DFT results

## WMoS2Se2 (space group Pm)
GLLB-SC results
computed smallest direct gap: 1.675 eV
experiment: WMoS2Se2 (alloy, P63/mmc): optical gap = 1.74 eV (nanostructure, UV-Vis absorbance)